Simulation summary

* wurtzite indium(III) antimonide: r²SCAN (remark: without LO-TO splitting) maximum zone-center phonon frequency (no LO-TO splitting) 176 1/cm; vs expt.: InSb (F-43m): highest zone-centre phonon = 179.5 cm⁻¹ (300 K, THz-TDS and far-FTIR reflectivity)
* GeO4Si (P2/c, monoclinic), -1% biaxial strain in the (001) plane: GGA-PBE calculated minimum direct band gap 3.063 eV
* B3 beryllium selenide, +2% uniaxial strain along [110]: GW (G0W0 from PBEsol) calculated minimum direct band gap 5.536 eV; vs expt.: unstrained BeSe (zincblende, F-43m): smallest direct gap = 5.5 eV (direct gap at zone centre)
* Ag2Al4PdZn (Amm2, orthorhombic), -1.6% biaxial strain in the (010) plane: GGA-PBEsol cell parameter a 8.076 Å, cell length b 3.049 Å, cell parameter along the c axis 10.15 Å, density 6.581 g/cc, average nearest-neighbor distance 2.609 Å, minimum distance from Ag to its nearest neighbors 2.761 Å
* Cd3Cu3P4 (P-42m, tetragonal), at 4 GPa: PET-OMAD-S (machine-learned potential) V/N 18.0 Å³ per atom
* As2VY (P4/mmm, tetragonal): DFT-LDA magnetic moment 0.00 Bohr magnetons per atom
* SSeSn, two-dimensional (2D) nanosheet, -0.75% uniaxial strain in its plane, at right angles to a shortest lattice vector: r²SCAN (remark: doubtful) ionization potential 6.63 eV
* Cu7InO4 (C2/m, monoclinic): r²SCAN cell parameter a 6.384 Å, cell length b 5.997 Å, cell parameter along the c axis 9.062 Å, density 6.063 g/cc, average nearest-neighbor distance 1.890 Å, angle between the a and c axes of the conventional cell 100.0 °
* BiFSn (P-6m2, hexagonal), on the lattice of SnSbF: GGA-PBEsol calculated band gap 0.00 eV
* TaP (I41md), -2.4% uniaxial strain along [100]: GGA-PBEsol lowest zone-centre optic mode frequency (negative when imaginary) 143.4 1/cm
* PtS8Zr3 (R-3m, rhombohedral), -3% biaxial strain in the (11-20) plane, other dimensions held: PET-OMat-S (machine-learned potential) E(ε) − E(0) 12.29 meV per atom, average in-plane normal stress (+ tensile, − compressive) -3.155 GPa
* AlTaO4 (C2/m), -3% biaxial strain in the (001) plane, other dimensions held: GGA-PBE directional harmonic mean hole mass ⟨1/mh*⟩⁻¹ 2.352 m0
* InAg7S4 (C2/m): GGA-PBEsol V/N 23.3 Å³ per atom
* Cd2ClP (P3m1, trigonal): DFT-LDA E_form -0.36 eV/atom
* TlGaSeTe (R3m): optB88-vdW (remark: doubtful: so small a gap may close between the k-points) calculated band gap 0.09 eV
* lithium bromide (Fm-3m, cubic), on the lattice of LiCl: GGA-PBEsol Poisson's ratio (Voigt–Reuss–Hill average) 0.264, polycrystalline longitudinal elastic wave velocity vl 5.032 km s⁻¹, polycrystalline transverse sound velocity 2.849 km s⁻¹, ΘD (elastic) 372.7 K; vs expt.: unstrained LiBr (NaCl structure, Fm-3m): longitudinal speed of sound = 3.622 km/s (polycrystal, derived from elastic constants and density, VRH average), transverse speed of sound = 2.072 km/s (polycrystal, derived from elastic constants and density, VRH average); unstrained LiBr (rock salt, Fm-3m): Poisson's ratio = 0.259 (300 K, Hill average of single-crystal elastic constants, ultrasonic pulse), Debye temperature = 250.6 K (295 K, from elastic constants, Hill average of room-temperature elastic constants)